Simulation summary

| crystal | symmetry | case | functional | remark | result | measured |
|---|---|---|---|---|---|---|
| PbFCl | F4̄3m | - | DFT-HSE06 | - | calculated smallest direct gap 5.149 eV | PbFCl (P4/nmm): band gap 5.2 eV (single crystal, reflection spectroscopy) |
| SnGeSe₂ | - | isolated sheet, +1.2% biaxial strain in its plane | LAK | doubtful: the k-points may have missed a band edge, or a crossing of bands | ionization potential 5.02 eV | - |
| KSbF₆ | P4₂/mcm | at 5 GPa | DFT-PBEsol | - | calculated smallest direct gap 5.159 eV | - |
| intermetallic Au₃In | Fm3̄m | - | DFT-r2SCAN | - | energy of formation -0.10 eV per atom | - |
| tantalum molybdenum carbide Ta₂MoC₃ | C2/m | - | DFT-r2SCAN | - | volume 10.9 Å³ per atom | - |
| aluminum indium gallium arsenide Al₂InGa₃As₆ | P31m | +0.8% biaxial strain in the (0001) plane | DFT-PBEsol | - | volume 23.8 Å³ per atom | - |
| iron thallium antimonide Fe₂TlSb₂ | I4cm | - | DFT-PBE | - | energy of formation 0.27 eV per atom | - |
| barium iron tantalum oxide Ba₂FeTaO₆ | P4/mmm | - | MACE-MPA-0 (machine-learned potential) | not the ground state | shear modulus (Hill average) 80.89 GPa; Young's modulus (Hill average) 203.8 GPa; elastic constant C11 271.9 GPa; elastic constant C12 95.58 GPa; elastic constant C13 92.93 GPa; elastic constant C33 186.1 GPa | - |
| indium gallium aluminum nitride In₂GaAlN₄ | P3m1 | +1.2% uniaxial strain along [0001] | DFT-PBEsol | - | volume 13.2 Å³ per atom | - |
| lithium cobalt bismuth oxide Li₃Co₄BiO₈ | C2/m | - | PBE+U | - | largest spin moment on one atom 2.710 μB | - |
| B2 AlCo | Pm3̄m | at 5 GPa | revTPSS | - | density of states within about 0.2 eV of the Fermi level 0.355 states/eV per atom | - |
| CaB6 | Pm-3m | - | MACE-MPA-0 (machine-learned potential) | - | volume 10.1 Å³ per atom | volume 10.21 Å³/atom (diffraction) |
| SnSiO4 | P-3m1 | - | PBE+U | - | hole mass (harmonic mean over directions) 2.120 m_e | - |
| TiZrN₂O | Cm | - | DFT-PBEsol | - | mean electron mass 1.16 electron masses | - |
| B2 TiBe | - | - | DFT-PBEsol | - | volume 12.3 Å³ per atom | - |
| hafnium zirconium nitride HfZrN₂ | P4/mmm | -2% uniaxial strain along [100] | SevenNet-0 (machine-learned potential) | - | volume 11.9 Å³ per atom | - |
| Sn₂Si₃CGe₄ | R3m | - | DFT-PBE | doubtful | density of states within about 0.2 eV of the Fermi level 0.131 states/eV per atom | - |
| intermetallic Fe₃Pd₂ | P4/mmm | - | SevenNet-l3i5 (machine-learned potential) | - | lowest optical phonon at the zone centre (negative if imaginary) 39.69 cm⁻¹ | - |
| Zn₃Cd₃S₅Se | P3m1 | - | PET-OMat-S (machine-learned potential) | - | volume 23.7 Å³ per atom | - |
| tantalum vanadium oxide Ta₃VO₁₀ | Pm | -0.8% biaxial strain in the (001) plane | DFT-PBE | - | hole mass (harmonic mean over directions) 3.622 m_e; energy relative to the unstrained cell 1.472 meV/atom; mean in-plane stress, positive in tension -1.988 GPa | - |
| Pb2ZrHfO6 | P4mm | - | DFT-PBEsol | - | hole mass (harmonic mean over directions) 0.562 m_e | - |
| cubic GaMn₃ | Fm3̄m | +3% uniaxial strain along [110] | DFT-PBEsol | - | volume 11.7 Å³ per atom | - |
| wurtzite MgTe | - | +1.5% biaxial strain in the (10-10) plane | DFT-HSE06 | - | calculated band gap 3.12 eV | unstrained MgTe (β, wurtzite, P63mc): band gap 3.49 eV (direct) |
| thallium vanadium oxide Tl₄V₂O₇ | P3̄m1 | +1% uniaxial strain along [1-100] | DFT-PBE | - | mean transverse strain -0.370 % | - |
| alpha-quartz GeO₂ | - | - | DFT-PBEsol | - | static permittivity 6.4 | GeO2 (P42/mnm): static permittivity 14.5 (single crystal, in the basal plane, infrared reflectance) |
| TaGeC₂ | P3m1 | - | DFT-r2SCAN | - | energy of formation 0.13 eV per atom | - |
| yttrium scandium gallium nitride YScGaN₃ | P3m1 | - | GW (G0W0 from PBE) | - | calculated smallest direct gap 2.550 eV | - |
| hexagonal diamond Si | P63/mmc | +3.6% biaxial strain in the (0001) plane | spline MEAM (force field) | - | energy relative to the unstrained cell 36.44 meV/atom; mean in-plane stress, positive in tension 7.783 GPa | - |
| Ir2CoSn7 | I4/mmm | - | DFT-PBE | - | volume 21.1 Å³ per atom | - |
| copper indium gallium oxide Cu₂InGaO₄ | P2/m | -3% uniaxial strain along [100], other dimensions held | DFT (LDA) | - | energy relative to the unstrained cell 8.526 meV/atom; uniaxial stress, positive in tension -7.380 GPa | - |
| scandium gallium carbide Sc₃GaC | Pm3̄m | - | RPBE | - | energy of formation -0.71 eV per atom | - |
| barium manganese sulfide BaMnS₃ | P6₃/mmc | spins alternating (0001) planes | DFT-PBE | - | net moment 0.00 μB per atom | - |